Nd3SbO7 [Cmcm] by r2SCAN meta-GGA (remark: 4f levels left out) => linear pressure coefficient of E<sub>g</sub> 31.4 meV/GPa, calculated change in band gap per unit volumetric strain -4.94 eV, calculated V(∂E<sub>g</sub>^dir/∂V) -5.15 eV, modulus of hydrostatic compression 157 GPa
CaAlNbO5 [C2/c] by r2SCAN meta-GGA => linear pressure coefficient of E<sub>g</sub> 9.7 meV/GPa, calculated change in band gap per unit volumetric strain -1.08 eV, calculated V(∂E<sub>g</sub>^dir/∂V) -0.55 eV, modulus of hydrostatic compression 111 GPa
monoclinic gallium chromium selenide (GaCr<sub>3</sub>Se<sub>5</sub>) [C2/m] by r2SCAN meta-GGA => linear pressure coefficient of E<sub>g</sub> 36.2 meV/GPa, calculated change in band gap per unit volumetric strain -1.31 eV, calculated V(∂E<sub>g</sub>^dir/∂V) -0.55 eV, relative change in magnetic moment per unit volumetric strain, (dM/M)/(dV/V) 0.32, modulus of hydrostatic compression 36.2 GPa
tetragonal strontium magnesium hafnium oxide (SrMg<sub>2</sub>Hf<sub>2</sub>O<sub>7</sub>) [I4/mmm] by r2SCAN meta-GGA => linear pressure coefficient of E<sub>g</sub> 11.9 meV/GPa, calculated change in band gap per unit volumetric strain -1.89 eV, calculated V(∂E<sub>g</sub>^dir/∂V) -0.71 eV, modulus of hydrostatic compression 159 GPa
AgCd2GaSe2S2 [Cm] by r2SCAN+rVV10 => linear pressure coefficient of E<sub>g</sub> 27.7 meV/GPa, calculated change in band gap per unit volumetric strain -1.43 eV, calculated V(∂E<sub>g</sub>^dir/∂V) -1.43 eV, modulus of hydrostatic compression 51.8 GPa
triclinic Ce<sub>2</sub>Ge<sub>3</sub>O<sub>9</sub> [P-1] by r2SCAN+U => linear pressure coefficient of E<sub>g</sub> -9.3 meV/GPa, calculated change in band gap per unit volumetric strain 1.34 eV, calculated V(∂E<sub>g</sub>^dir/∂V) 1.39 eV, relative change in magnetic moment per unit volumetric strain, (dM/M)/(dV/V) 0.06, modulus of hydrostatic compression 144 GPa
monoclinic strontium zinc fluoride (SrZnF<sub>4</sub>) [P2<sub>1</sub>/c] by r2SCAN meta-GGA => linear pressure coefficient of E<sub>g</sub> 25.2 meV/GPa, calculated change in band gap per unit volumetric strain -1.89 eV, calculated V(∂E<sub>g</sub>^dir/∂V) -1.97 eV, modulus of hydrostatic compression 75.1 GPa
triclinic MgV<sub>6</sub>O<sub>5</sub>F<sub>19</sub> [P1] by r2SCAN+U+rVV10 => linear pressure coefficient of E<sub>g</sub> -12.7 meV/GPa, calculated change in band gap per unit volumetric strain 0.41 eV, calculated V(∂E<sub>g</sub>^dir/∂V) 0.40 eV, relative change in magnetic moment per unit volumetric strain, (dM/M)/(dV/V) 0.03, modulus of hydrostatic compression 32.5 GPa
triclinic C<sub>12</sub>H<sub>8</sub>Cl<sub>2</sub>FeO<sub>4</sub>S<sub>8</sub> [P-1] by r2SCAN+rVV10 => linear pressure coefficient of E<sub>g</sub> 5.0 meV/GPa, calculated change in band gap per unit volumetric strain -0.08 eV, calculated V(∂E<sub>g</sub>^dir/∂V) -0.08 eV, relative change in magnetic moment per unit volumetric strain, (dM/M)/(dV/V) 0.02, modulus of hydrostatic compression 15.2 GPa
Sn2SiS4 [P21/m] by r2SCAN+rVV10 => linear pressure coefficient of E<sub>g</sub> -107 meV/GPa, calculated change in band gap per unit volumetric strain 2.38 eV, modulus of hydrostatic compression 22.2 GPa
La3MnInS7 [P63] by r2SCAN meta-GGA => linear pressure coefficient of E<sub>g</sub> -10.8 meV/GPa, calculated change in band gap per unit volumetric strain 0.57 eV, calculated V(∂E<sub>g</sub>^dir/∂V) 0.49 eV, relative change in magnetic moment per unit volumetric strain, (dM/M)/(dV/V) 0.15, modulus of hydrostatic compression 53.0 GPa
cubic yttrium nickel cobalt oxide (YNi<sub>3</sub>Co<sub>4</sub>O<sub>12</sub>) [Im-3] by r2SCAN+U => linear pressure coefficient of E<sub>g</sub> 1.5 meV/GPa, calculated change in band gap per unit volumetric strain -0.33 eV, calculated V(∂E<sub>g</sub>^dir/∂V) -0.41 eV, relative change in magnetic moment per unit volumetric strain, (dM/M)/(dV/V) 3.35, modulus of hydrostatic compression 221 GPa
monoclinic C<sub>4</sub>H<sub>14</sub>N<sub>2</sub>O<sub>6</sub>S<sub>2</sub>Zn [C2/c] by r2SCAN+rVV10 => linear pressure coefficient of E<sub>g</sub> 74.6 meV/GPa, calculated change in band gap per unit volumetric strain -1.60 eV, calculated V(∂E<sub>g</sub>^dir/∂V) -1.85 eV, modulus of hydrostatic compression 21.5 GPa
rhombohedral ordered Ba<sub>0.8</sub>Ca<sub>0.2</sub>Se [R-3m] by r2SCAN+rVV10 => linear pressure coefficient of E<sub>g</sub> -43.6 meV/GPa, calculated change in band gap per unit volumetric strain 1.86 eV, calculated V(∂E<sub>g</sub>^dir/∂V) 1.99 eV, modulus of hydrostatic compression 42.6 GPa
ternary skutterudite Ge3Ir2Se3 [R-3] by r2SCAN meta-GGA => linear pressure coefficient of E<sub>g</sub> 22.9 meV/GPa, calculated change in band gap per unit volumetric strain -2.76 eV, calculated V(∂E<sub>g</sub>^dir/∂V) -2.76 eV, modulus of hydrostatic compression 120 GPa
Na3ScCl6 [P21/c] by r2SCAN meta-GGA => linear pressure coefficient of E<sub>g</sub> -1.1 meV/GPa, calculated change in band gap per unit volumetric strain 0.03 eV, calculated V(∂E<sub>g</sub>^dir/∂V) -0.07 eV, modulus of hydrostatic compression 24.4 GPa
tetragonal ordered Mg<sub>0.5</sub>Cd<sub>0.5</sub>SiP<sub>2</sub> [I-4] by r2SCAN meta-GGA => linear pressure coefficient of E<sub>g</sub> -26.7 meV/GPa, calculated change in band gap per unit volumetric strain 2.16 eV, calculated V(∂E<sub>g</sub>^dir/∂V) 2.16 eV, modulus of hydrostatic compression 80.9 GPa
monoclinic C<sub>2</sub>H<sub>8</sub>AsNO<sub>3</sub> [P2<sub>1</sub>] by r2SCAN+rVV10 => linear pressure coefficient of E<sub>g</sub> -2.1 meV/GPa, calculated change in band gap per unit volumetric strain 0.04 eV, calculated V(∂E<sub>g</sub>^dir/∂V) 0.04 eV, modulus of hydrostatic compression 19.1 GPa
SrHfTe3 [C2/m] by r2SCAN+rVV10 => linear pressure coefficient of E<sub>g</sub> -115 meV/GPa, calculated change in band gap per unit volumetric strain 2.90 eV, calculated V(∂E<sub>g</sub>^dir/∂V) 3.03 eV, modulus of hydrostatic compression 25.3 GPa
BaCrO4 [Pnma] by r2SCAN meta-GGA => linear pressure coefficient of E<sub>g</sub> 3.0 meV/GPa, calculated change in band gap per unit volumetric strain -0.16 eV, calculated V(∂E<sub>g</sub>^dir/∂V) 0.14 eV, modulus of hydrostatic compression 54.2 GPa; vs experimental value: bulk modulus 53.3 GPa (powder, synchrotron X-ray diffraction in a diamond-anvil cell with helium)
AgSiF5 [C2/c] by r2SCAN meta-GGA => linear pressure coefficient of E<sub>g</sub> 2.2 meV/GPa, calculated change in band gap per unit volumetric strain -0.08 eV, calculated V(∂E<sub>g</sub>^dir/∂V) -0.79 eV, modulus of hydrostatic compression 36.2 GPa
orthorhombic Rb<sub>4</sub>Nb<sub>2</sub>OS<sub>10</sub> [Pca2<sub>1</sub>] by r2SCAN+rVV10 => linear pressure coefficient of E<sub>g</sub> -26.3 meV/GPa, calculated change in band gap per unit volumetric strain 0.54 eV, calculated V(∂E<sub>g</sub>^dir/∂V) 0.54 eV, modulus of hydrostatic compression 20.5 GPa
triclinic C<sub>9</sub>H<sub>8</sub>BrNO<sub>2</sub> [P-1] by r2SCAN+rVV10 => linear pressure coefficient of E<sub>g</sub> -148 meV/GPa, calculated change in band gap per unit volumetric strain 1.91 eV, calculated V(∂E<sub>g</sub>^dir/∂V) 2.01 eV, modulus of hydrostatic compression 12.9 GPa
rhombohedral C<sub>12</sub>H<sub>18</sub>MoN<sub>6</sub>O<sub>3</sub> [R-3] by r2SCAN+rVV10 => linear pressure coefficient of E<sub>g</sub> -49.4 meV/GPa, calculated change in band gap per unit volumetric strain 0.75 eV, calculated V(∂E<sub>g</sub>^dir/∂V) 0.35 eV, modulus of hydrostatic compression 15.2 GPa